Computed values

rocksalt strontium telluride was studied in r2SCAN+rVV10, where its theoretical minimum direct band gap with spin-orbit coupling equals 2.60 eV. In the lab, it shows a smallest direct gap of 3.6 eV (optical spectroscopy).

Within r2SCAN meta-GGA, Mg8Sn3Ge (Pm-3m) is found to have a theoretical minimum direct band gap with spin-orbit coupling of 0.22 eV.

Within r2SCAN meta-GGA, Sn3BrF5 (P21/c) is found to have a theoretical minimum direct band gap with spin-orbit coupling of 3.39 eV.

Within r2SCAN+rVV10, Rb4AuOBr (I4mm) is found to have a theoretical minimum direct band gap with spin-orbit coupling of 0.70 eV.

BaHfTe3 (Pnma) was studied in r2SCAN+rVV10, where its theoretical minimum direct band gap with spin-orbit coupling equals 0.15 eV.

Within r2SCAN meta-GGA, NaLi2AcAs2 (P-3m1) is found to have a theoretical minimum direct band gap with spin-orbit coupling of 1.44 eV.

TlCdVO4 (P21/m) was studied in r2SCAN+rVV10, where its theoretical minimum direct band gap with spin-orbit coupling equals 3.36 eV.

C6H4Cl4GaNSTe (P-1) was studied in r2SCAN+rVV10, where its theoretical minimum direct band gap with spin-orbit coupling equals 1.29 eV.